Simulation summary

With PBEsol, we obtain for scheelite-type ScVO₄ (I4₁/a) ((001) biaxial strain, ε∥ = +1.5%, ε⊥ = 0) a computed bandgap energy of 2.38 eV. Experimentally, unstrained ScVO4 (I41/amd) has an optical gap of 3.49 eV (77 K, lowest band of the luminescence excitation spectrum).